First-principles data

AsBeRb in C2/m, #12; r2SCAN+rVV10; V/N: 26 Å³/atom
Co5Pd13Sn2 in P4/mmm, #123; DFT-PBE; V/N: 15 Å³/atom
B2CoHfO6 in R-3, #148; r2SCAN+U; V/N: 10 Å³/atom
Sr2GeSe4 in Ama2; DFT-PBE; V/N: 30 Å³/atom [measured: volume = 28.70 Å³/atom (diffraction)]
double perovskite La2LiMoO6; DFT-r2SCAN; V/N: 13 Å³/atom [measured: volume = 12.54 Å³/atom (295 K, diffraction)]
AgRbS4Sm2 in Cmcm, #63; DFT-PBE; V/N: 26 Å³/atom
Ba2O4Tc in I4/mmm, #139; DFT-r2SCAN; V/N: 16 Å³/atom
CaSnSr in Pnma, #62; DFT-PBE; V/N: 35 Å³/atom [measured: volume = 35.12 Å³/atom (diffraction)]